As measured, Ge (Fd-3m) has a volume of 22.63 Å³/atom (diffraction). Within PET-OMat-S (machine-learned potential), Ge in Cmcm is found to have a V/N of 25.9 A^3/atom.
ordered Mg0.4Zn0.6Se0.8Te0.2 in #44 (at 8 GPa) was studied in r2SCAN meta-GGA, where its calculated VBM–CBM gap equals 2.21 eV.
Sn2Ge4SiC in Fmm2 was studied in r2SCAN meta-GGA, where its avg. distance from Si to its 2 NNs equals 2.519 Å.
Within DFT (PBEsol), In3AsS2 in #71 is found to have a formation enthalpy of -0.39 eV per atom.
As measured, HgTe (zinc blende, F-43m) has a highest zone-centre phonon of 116 cm⁻¹ (film, 1.5 K, resonant Raman scattering). Within r2SCAN meta-GGA, HgTe (mercuric telluride) in #136 (remark: without LO-TO splitting) is found to have a highest-frequency Γ mode without LO–TO splitting of 135 cm-1.
Within DFT-LDA, ordered Cd0.25Zn0.75Se0.25Te0.75 in #38 is found to have a formation enthalpy of -0.44 eV per atom.
Within r2SCAN meta-GGA, KMg4Bi3 in P4/mmm is found to have a lowest Γ-point phonon frequency excluding acoustic modes (imaginary reported as negative) of 41.70 cm-1, a mean κ_lat (T = 300 K) of 1.427 W m⁻¹ K⁻¹, a 300 K lattice thermal conductivity (LTC) transverse to the c axis of 1.932 W m⁻¹ K⁻¹, a κL,c(300 K) of 0.416 W m⁻¹ K⁻¹ and an isotropic average of the lattice thermal conductivity tensor at 300 K in the absence of isotopic disorder of 1.473 W m⁻¹ K⁻¹.
As measured, unstrained AgInO2 (3-layer polytype, R-3m) has a smallest direct gap of 3.0 eV (powder, diffuse reflectance). Within HSEsol, delafossite AgInO2 in R-3m (+2.4% uniaxial strain along [1-100], other dimensions held) is found to have a calculated minimum direct band gap of 2.517 eV, a ΔE vs. the undeformed cell of 4.831 meV atom⁻¹ and a uniaxial stress σ (positive in tension) of 4.405 GPa.
In2Te5 (diindium pentatelluride) in #87 (-4.5% biaxial strain in the (001) plane) was studied in HSE12s, where its calculated minimum direct band gap equals 1.389 eV, its ΔE vs. the undeformed cell equals 17.27 meV atom⁻¹ and its mean in-plane normal stress in the tension-positive convention equals -2.085 GPa.
Within DFT (PBEsol), Ag2ScGaSSe3 in #1 (remark: doubtful) is found to have a me* of 0.31 mₑ.
Within SevenNet-0 (machine-learned potential), W3N2 (tungsten nitride) in #166 is found to have a lowest Γ-point phonon frequency excluding acoustic modes (imaginary reported as negative) of 56.45 cm-1.
Within DFT-LDA, RbAu3Si (rubidium gold silicide) in #160 is found to have a V/N of 22.1 A^3/atom.